Calculated properties

| formula | space group | system | functional | result | experimental value |
|---|---|---|---|---|---|
| Hf3SiO8 | Pmm2, No. 25 | - | PBE | computed band-gap energy 2.79 eV | - |
| WSe2 | - | 2D slab, on the lattice of TiSe2 | PBEsol | E_vac − E_F 4.48 eV | - |
| wurtzite AlAs | - | -3% biaxial strain in the (10-10) plane | MS2 | volume 22.1 Å3/atom | unstrained AlAs (F-43m): volume = 22.67 Å³/atom (diffraction) |
| GaInAl2O6 | P-3m1, No. 164 | - | MACE-MPA-0 (machine-learned potential) | enthalpy of formation -2.47 eV atom⁻¹ | - |